DFT results

With HSE06 hybrid DFT, we obtain for Ga₃Al₂N₄P (space group Cm) ((010) in-plane biaxial strain of +2%, no out-of-plane cell relaxation) a calculated lowest direct band-gap energy E_dir of 1.014 eV, an E_strained − E_unstrained of 12.34 meV atom⁻¹ and an average in-plane stress (σ_xx + σ_yy)/2 (tensile > 0) of 7.671 GPa.

With HSEsol, we obtain for BaAuMg₂Si (space group I4mm) an average DOS within approximately ±0.2 eV of the Fermi level of 0.343 states/eV per atom.

With SevenNet-0 (machine-learned potential), we obtain for K₂NaZnF₆ (space group Fm3̄m) an incompressibility of 40 GPa.

Calculations on MoVN₂ (space group P6̄) with PET-MAD-S 1.6 (machine-learned potential) yield a formation energy per atom of -0.95 eV per atom.

With r2SCAN meta-GGA, we obtain for Ga5P3Sb2 (space group R3m) (+2% biaxial strain in the (11-20) plane) a lowest zone-center optical phonon frequency (negative if imaginary) of 41.27 cm-1.

Calculations on Ca₂AlNO₂ (space group Cmc2₁) with r2SCAN meta-GGA yield a ρ of 2.901 g/cm³, an average nearest-neighbor distance ⟨d_NN⟩ of 1.986 angstrom, a lattice parameter a of 10.39 angstrom, a b-axis lattice constant of 6.147 angstrom, a c-axis lattice parameter of 5.489 angstrom and an average Ca-site bond length (4 nearest neighbors) of 2.293 angstrom.

With HSE06 hybrid DFT, we obtain for Rb₃SeO₄H (space group P4̄3m) (using the Cs₃SeO₄H cell parameters) a calculated lowest direct band-gap energy E_dir of 4.723 eV.

Calculations on Hf4Cr (space group I4/m) with r2SCAN meta-GGA yield a volume per atom of 20.0 A^3/atom.

Calculations on Pt₅Al (space group Cmmm) with GGA-PBEsol yield a volume per atom of 14.7 A^3/atom.

Calculations on In₂Ga₄AsP₃BiSb (space group C2) with r2SCAN+rVV10 yield a formation energy per atom of -0.24 eV per atom.

With r2SCAN meta-GGA, we obtain for InAlSe3 (space group Cc) a ρ of 4.565 g/cm³, an average nearest-neighbor distance ⟨d_NN⟩ of 2.408 angstrom, a lattice parameter a of 6.991 angstrom, a b-axis lattice constant of 12.07 angstrom, a c-axis lattice parameter of 7.011 angstrom and an angle β between the conventional lattice vectors a and c of 111.3 deg.

With HSEsol, we obtain for Nb₃Rh (space group Fm3̄m) a lowest zone-center optical phonon frequency (negative if imaginary) of 177.7 cm-1.

With MS1, we obtain for LiRh2NiC (space group P4/mmm) an average DOS within approximately ±0.2 eV of the Fermi level of 0.755 states/eV per atom.

With PET-OMAD-S (machine-learned potential), we obtain for CaAl₂C₂ (space group P3̄m1) a volume per atom of 12.8 A^3/atom.

Experiment gives unstrained PtCoO2 (delafossite, R-3m) a highest zone-centre phonon of 728 cm⁻¹ (A1g, highest of Raman-active modes only, Raman scattering). Calculations on PtCoO₂ delafossite (+3% isotropic strain within the (101̄0) plane) with PET-OMat-S (machine-learned potential) (remark: without LO-TO splitting) yield a top zone-centre optical mode of 640 cm-1.

Calculations on double perovskite Sr₂AlTaO₆ (under uniaxial strain of +1.2% in the [001] direction) with HSE06 hybrid DFT yield a calculated lowest direct band-gap energy E_dir of 5.213 eV, an E_strained − E_unstrained of 1.265 meV atom⁻¹ and an axial stress under uniaxial loading (tensile positive) of 2.815 GPa.

Calculations on Na2MgZrSe4 (space group P2/m) with GGA-PBEsol (remark: doubtful) yield a m_e* of 0.42 m0.

With WC, we obtain for CsYIn₂Br₆ (space group R3) a m_e* of 1.92 m0.

With SevenNet-0 (machine-learned potential), we obtain for InGa₅P₅Sb (space group P3m1) (-1.2% isotropic strain within the (0001) plane) an E_strained − E_unstrained of 2.296 meV atom⁻¹ and an average in-plane stress (σ_xx + σ_yy)/2 (tensile > 0) of -1.345 GPa.

With MACE-MPA-0+D3(BJ) (machine-learned potential), we obtain for Cu₂InAlOSe₃ (space group P1) a lowest zone-center optical phonon frequency (negative if imaginary) of 41.70 cm-1.

With HSE06 hybrid DFT, we obtain for LaZrBiO6 (space group P312) a calculated lowest direct band-gap energy E_dir of 3.761 eV.

With GGA-PBEsol, we obtain for LiIBr₂ (space group P6₃/mmc) (under uniaxial strain of -2% in the [11̄00] direction) an E_strained − E_unstrained of 0.696 meV atom⁻¹ and an axial stress under uniaxial loading (tensile positive) of -0.372 GPa.

Calculations on ordered Cd₀.₅Zn₀.₅S₀.₇₅Se₀.₂₅ (space group Pmm2) with LMBJ yield a hole effective mass (harmonic mean over directions) of 0.588 m0.

With DFT-LDA, we obtain for Cs3AgTe (space group P63/m) (-0.5% uniaxial strain along [0001]) (remark: doubtful) an average DOS within approximately ±0.2 eV of the Fermi level of 0.341 states/eV per atom.

With GGA-PBEsol, we obtain for Ba2SrSc (space group P4mm) a formation energy per atom of 0.22 eV per atom.

With r2SCAN meta-GGA, we obtain for Mg₃HfTi₂Ir₃Ga₃ (space group Imm2) a frequency of the highest optical mode at Γ in the computed cell of 367.8 cm-1 and an energy of mixing ΔE_mix (reference states: MgTiIrGa and MgHfIrGa, both in space group F4̄3m) of 1.188 meV atom⁻¹.

Calculations on In₂Al₅As₅P₂ (space group R3m) with r2SCAN meta-GGA (remark: without LO-TO splitting) yield a top zone-centre optical mode of 403 cm-1.

When unstrained In2Ge2O7 (C2/m) is measured, the volume is 12.73 Å³/atom (300 K, diffraction). Calculations on thortveitite-type In₂Ge₂O₇ (space group C2/m) (+0.5% isotropic strain within the (001) plane) with r2SCAN meta-GGA yield a volume per atom of 13.0 A^3/atom.

Experiment gives unstrained Pt3In (Cu3Au type, Pm-3m) a band gap of 0 eV (a metal, no gap). Calculations on L12 Pt₃In (+2.25% strain along the [111] axis, no transverse cell relaxation) with rev-vdW-DF2 yield a calculated bandgap of 0.00 eV.

Calculations on Pt₃MoSe₂Te₆ (space group P3m1) with PBEsol+DMFT yield a highest long-lived on-site d-electron moment in the paramagnetic (PM) phase of 0.062 Bohr magnetons, a highest instantaneous on-site magnetic moment of the d electrons of 1.815 Bohr magnetons and a mass enhancement m*/m of 1.007.

With BLYP, we obtain for VBiO₅ (space group C2/c) a calculated lowest direct band-gap energy E_dir of 0.985 eV.

Calculations on BaRuTe (space group P-6m2) with DFT-LDA yield a volume per atom of 27.3 A^3/atom.